{"formula": "GeSiO4", "sg": "P-421m", "case": "(100) surface, 8.6 Å film", "xc": "LDA", "electron affinity χ [eV]": 5.58}
{"formula": "ordered Mo₀.₅W₀.₅Te₂", "case": "2D sheet", "xc": "r2SCAN", "valence band maximum below the vacuum level [eV]": 4.95}
{"formula": "ordered In₀.₂Ga₀.₈N", "sg": "R3m, no. 160", "case": "neutral In on the Ga site (site 3 of 4), 30-atom host supercell", "xc": "RPBE", "theoretical widest gap in the density of states around EF [eV]": 0.712, "theoretical energy gap between occupied and unoccupied states [eV]": 0.712, "experiment": "In0.2Ga0.8N (alloy, P63mc): band gap = 2.66 eV (film, 45 nm, band-edge photoluminescence peak)"}
{"formula": "antifluorite Li₂Te (111) surface", "case": "11.2 Å slab", "xc": "PET-MAD-S 1.6+D3(BJ) (machine-learned potential)", "E_surf [J m-2]": 0.39}
{"formula": "intermetallic YTh₃", "sg": "Pm3̄m, no. 221", "case": "substitutional La on the Th site, 1-in-24 replacement", "xc": "PBEsol", "near-Fermi-level density of states (DOS, window half-width ≈ 0.4 eV) [states/eV per atom]": 1.577}
{"formula": "intermetallic Cr₂Tl (100) surface", "sg": "I4/mmm, no. 139", "case": "7.6 Å slab", "xc": "PBEsol", "remark": "doubtful", "workfunction [eV]": 4.06}
{"formula": "Cu2TlSe2", "sg": "I4/mmm", "case": "(101) surface, 7.3 Å film", "xc": "PBEsol", "E_surf [J m-2]": 0.38}
{"formula": "GeP", "sg": "C2/m, no. 12", "xc": "PBE+D3(BJ)", "length of lattice vector a [angstrom]": 14.47, "lattice parameter b [angstrom]": 3.680, "unit-cell parameter c [angstrom]": 8.986, "experiment": "a = 15.14, b = 3.638, c = 9.19 Å (on the paper's own axes)"}